Simulation summary

rVV10 predicts that ordered InSe0.5S0.5 (P3m1) (remark: without LO-TO splitting) has a top optical phonon of 260 cm⁻¹.
optB86b-vdW gives Ti3NbC2N2 (P4mm) an energy of formation of -1.35 eV per atom.
HISS gives LuScIn4S8 (C2/m) a density of states within about 0.4 eV of the Fermi level of 0.315 states/eV per atom.
DFT (LDA) predicts that P (Amm2) (+2% biaxial strain in the (001) plane, other dimensions held) has a computed band gap of 0.81 eV. In the lab, unstrained P (black phosphorus, Cmce) shows a band gap of 0.31 eV (single crystal, literature experiment).
DFT-PBEsol gives GaAl3P3Sb (Amm2) a volume of 22.4 Å³ per atom.
PET-OMAD-S+D3(BJ) (machine-learned potential) gives B4PAsSb2 (R3m) (+1% uniaxial strain along [11-20], other dimensions held) a lowest optical phonon at the zone centre (negative if imaginary) of 75.25 cm⁻¹.
DFT-PBEsol gives HfNbCSb (P63mc) a volume of 16.2 Å³ per atom.
DFT-PBEsol predicts that Li2TiF6 (Fm-3m) has a volume of 12.2 Å³ per atom. Experiment gives Li2TiF6 (P42/mnm) a volume of 10.64 Å³/atom (diffraction).
r2SCAN+SOC predicts that ordered Ba0.5Sr0.5F (R-3m) (+1.5% biaxial strain in the (0001) plane) has a density of states within about 0.2 eV of the Fermi level of 0.234 states/eV per atom, an energy relative to the unstrained cell of 2.764 meV/atom and a mean in-plane stress, positive in tension of 1.019 GPa.
r2SCAN+rVV10 gives InSbS (C2/m) a volume of 29.5 Å³ per atom.
optPBE-vdW predicts that Pt2B (Pnnm) has a density of states within about 0.4 eV of the Fermi level of 0.307 states/eV per atom.
DFT (r2SCAN) gives TaSb2 (I4/mmm) (on the lattice of HfSb2) (remark: doubtful) a mean Fermi velocity of 7.490 10⁵ m/s.
DFT-PBEsol gives Sr2Mg2Au2Si3Ge (C2) a bulk modulus of 72 GPa.
hybrid DFT (HSE06) predicts that LiZnP (P63mc) has a computed smallest direct gap of 2.053 eV.
DFT-PBEsol gives Sr2TaNO3 (Cmcm) (-2.4% biaxial strain in the (010) plane) (remark: without LO-TO splitting) a top optical phonon of 998 cm⁻¹.
HSEsol predicts that Sn3TeS3Se2 (P3m1) has a computed band gap of 0.00 eV.